Computed values

According to r²SCAN, a two-dimensional crystal of Pt3S4Se4V in Pm, #6 (number of layers: 2) (remark: doubtful) has a conduction band minimum below the vacuum level of 5.27 eV.
At the HSE level, the (110) surface of Ir2PtNiAl4 in P4mm (6.2 Å film) shows a work function of 4.97 eV.
At the BEEF-vdW level, Cu2InSc2(100) surface in P4/mbm, #127 (film thickness 14.3 Å) shows a mean density of states in a window of roughly ±0.2 eV centred on E_F of 0.913 states/eV per atom.
According to GGA-PBEsol, Hf5PtZn4 in P4/mmm, #123 has a cell volume per atom of 17.4 A^3/atom.
At the PBEsol+D3(BJ) level, Al4AsSb3(11-20) surface in P3m1, #156 (film thickness 10.6 Å) (remark: doubtful: it includes the strain energy of another functional's geometry) shows a specific surface energy of 0.79 J m⁻².
At the r²SCAN level, Cs2I6Th(111) surface in Fm-3m, #225 (film thickness 20.6 Å) shows an E_vac − E_VBM of 6.15 eV.
At the GGA-PBEsol level, AlFrGe in P4/nmm, #129 shows a lowest optical-branch frequency at the BZ center (negative for an imaginary mode) of 39.95 cm-1.
At the r²SCAN level, CHfN2Zr2(110) surface in I4/mmm, #139 (film thickness 11.4 Å) shows an average distance from each atom to its closest neighbor of 2.238 Å, a height difference between the highest and lowest nuclei in the film of 9.281 Å and a minimum nearest-neighbour distance of 2.167 Å.
At the SevenNet-l3i5 (machine-learned potential) level, GeO4Si(010) surface in Cmmm, #65 (film thickness 9.2 Å) shows a specific surface energy of 1.15 J m⁻².
At the r²SCAN level, Ga4B2P4SbAs in C222 shows a mass density of 4.594 g/cm3, an average distance from each atom to its closest neighbor of 2.251 Å, a lattice parameter a of 5.245 Å, a unit-cell parameter b of 16.33 Å, a unit cell dimension c of 5.242 Å and a mean separation ⟨d⟩ between arsenic and its 4 closest neighbors of 2.396 Å.
According to r²SCAN+rVV10, FeMn2Sn(110) surface in F-43m, #216 (film thickness 6.3 Å) has a mean density of states in a window of roughly ±0.2 eV centred on E_F of 0.535 states/eV per atom, a spin polarization near the Fermi level of -17.02 % and a maximum local spin moment of 4.060 μ_B.
At the rVV10 level, a two-dimensional crystal of GeS4Se4Sn3 in Pm, #6 (1L) shows an E_vac − E_VBM of 6.08 eV.
At the GGA-PBEsol level, CoGeTi(100) surface in Pnma, #62 (film thickness 9.2 Å) shows a specific surface energy of 2.39 J m⁻².
According to HSE, Ag3CoCu2(100) surface in C2/m, #12 (film thickness 8.2 Å) (remark: doubtful) has a work function of 4.30 eV.
According to PET-OMAD-S (machine-learned potential), Ta3W5 in R32, #155 has a ΔE_f of 0.02 eV/atom.
According to BEEF-vdW, In4Rh3 in R-3m, #166 has a mean density of states in a window of roughly ±0.4 eV centred on E_F of 0.480 states/eV per atom.
According to r²SCAN+rVV10, Ge4S7SeSn4 in P1, #1 has an excess enthalpy over a mechanical mixture of P21/c SnGeS2 and P21/c SnGeSe2 of 1.973 meV/atom.
According to r²SCAN+SOC, neutral antisite Rh on the Pd sublattice in AlCuPdRh in F-43m, #216 (32-atom simulation cell) has a mean density of states in a window of roughly ±0.4 eV centred on E_F of 0.455 states/eV per atom.
At the GGA-PBEsol level, LaLuO3 in R-3, #148 shows a calculated E_g of 3.76 eV. Measurements on LaLuO3 (Pnma) find an optical gap of 5.6 eV (at an unstated temperature, on a single crystal).
According to WC, the (100) surface of Sc2Pt5Zn in Pbam (13.9 Å film) has a mean density of states in a window of roughly ±0.2 eV centred on E_F of 0.303 states/eV per atom.
According to MACE-MPA-0 (machine-learned potential), neutral antisite Ga on the Sb sublattice (site 1 of 4) in Al5GaSb6 in Pmm2, #25 (relative to the pure elements, supercell of 48 atoms) has a defect formation energy of 1.19 eV.
At the GGA-PBEsol level, a Si atom occupying a Sn lattice site in Ag2HgSe4Sn in Pmn2_1, #31 (substitution level 1/4) shows a substitutional energy of -0.18 eV.
According to vdW-DF2, AlGa4La5 in P4/mmm, #123 (remark: doubtful: it includes the strain energy of another functional's geometry) has a ΔE_f of -0.48 eV/atom.
At the r²SCAN level, a neutral Se vacancy (next to 2 Cd and 2 Zn) in Cd3Se2Te2Zn in Amm2, #38 (relative to the pure elements, supercell of 32 atoms) shows a defect formation energy of 3.13 eV.
According to r²SCAN, a Ge atom occupying a Si lattice site (9-fold site) in MgRh6Si4 in P-6m2, #187 (substitution level 1/12) has a substitutional energy of 1.01 eV.
At the WC level, GaPd2Sr2(100) surface in C2/c, #15 (film thickness 9.8 Å) shows a work function of 1.59 eV.
According to GGA-PBEsol, Ba2RuAlO6 in Fm-3m (remark: not the ground state) has a mean density of states in a window of roughly ±0.4 eV centred on E_F of 0.281 states/eV per atom, a spin polarization near the Fermi level of 27.86 %, a modulus of rigidity (Hill average) of 100.0 GPa, an E_VRH of 251.3 GPa, an elastic constant C11 of 268.5 GPa and an elastic constant C12 of 123.4 GPa.
According to GGA-PBEsol, BaBi2Zn2(10-11) surface in P-3m1, #164 (film thickness 7.2 Å) has a mean density of states in a window of roughly ±0.2 eV centred on E_F of 0.056 states/eV per atom.
According to GGA-PBEsol, a neutral O vacancy (site 2 of 5) in TaVO5 in Pmc21 (28-atom cell) (remark: doubtful: it relaxed to a cell whose proportions differ from the given one's by over 8%) has a total magnetic moment per cell of 1.5 μ_B and a maximum local spin moment of 0.190 μ_B.
At the CHGNet 0.3.0 (machine-learned potential) level, the (001) surface of Ti2Nb3N5 in C2/m (4.8 Å film) shows a specific surface energy of 0.87 J m⁻².
At the r²SCAN level, an As atom occupying a S lattice site (site 5 of 5) in S5SeTe2Zr4 in Pm, #6 (substitution level 1/15) shows a mean density of states in a window of roughly ±0.4 eV centred on E_F of 0.148 states/eV per atom.
According to MS2, the (101) surface of WSi in P4/nmm (11.0 Å film) (remark: doubtful: it includes the strain energy of another functional's geometry) has a specific surface energy of 2.87 J m⁻².